Simulation summary

HSE06 gives Zr2AgAl [P4/mmm] (+0.5% uniaxial strain along [110]) a lowest Γ-point phonon frequency excluding acoustic modes (imaginary reported as negative) of 112.2 1/cm. r²SCAN predicts that stannite-type CdCu2GeTe4 (pressure: 0.5 GPa) has a volumetric change of -0.944 %. GGA-PBEsol gives HfSr2Te4 [Pbam] a calculated electronic band gap of 0.23 eV. HLE17 predicts that Pb2ScNaO6 [R3] (remark: doubtful) has a harmonic mean of the directional hole effective masses of 4.339 m_0. Experiment gives unstrained MnPt (P4/mmm) an ordered moment of 4.3 μB (powder, for Mn, 295 K, neutron diffraction). SCAN gives MnPt [P4/mmm] (+2.25% (110) biaxial strain, out-of-plane dimension fixed) a near-Fermi-level density of states (DOS, window half-width ≈ 0.4 eV) of 0.350 states/eV per atom and a highest spin magnetic moment among all atomic sites of 4.093 Bohr magnetons. r²SCAN predicts that HgCsBrCl2 [P21/m] has an electron effective mass m* of 0.73 m_0. GGA-PBEsol predicts that ZnLiKSe2 [I-4m2] has an atomic volume of 22.4 Å3/atom. HSE06 gives Sn2Au2La [P21/m] (remark: without LO-TO splitting) an ω_max(Γ) of 188 1/cm. GGA-PBEsol gives AlMo2VN4 [P3m1] a lowest Γ-point phonon frequency excluding acoustic modes (imaginary reported as negative) of 82.00 1/cm. rVV10 predicts that Nb4C2SeSTe2 [Cm] has an enthalpy of formation of -0.68 eV per atom. GGA-PBEsol gives LaAuS2 [Pnnm] (remark: doubtful) a harmonic mean of the directional hole effective masses of 0.715 m_0. r²SCAN gives NbTa2CN2 [Imm2] an atomic volume of 11.7 Å3/atom. HSE06 predicts that Co9Ni2Ir [P-62m] (remark: doubtful: the run may have ended in a false, metastable or unconverged electronic or spin state) has a near-Fermi-level density of states (DOS, window half-width ≈ 0.4 eV) of 0.427 states/eV per atom, a spin polarization P close to the Fermi level of -48.16 %, a highest spin magnetic moment among all atomic sites of 2.103 Bohr magnetons and an energy of mixing ΔE_mix (reference states: Co3Ni and Co3Ir, both in space group P-6m2) of 26.19 meV per atom. r2SCAN+rVV10 gives PbSn4SeTe4 [I4mm] an atomic volume of 31.5 Å3/atom. GGA-PBEsol gives AuCaSb [P63mc] a lowest Γ-point phonon frequency excluding acoustic modes (imaginary reported as negative) of 51.61 1/cm. r²SCAN gives B3 BeSe (+1.5% shear deformation between [001] and [110]) an E(ε) − E(0) of 0.849 meV per atom and a shear component of the stress tensor of 1.049 GPa.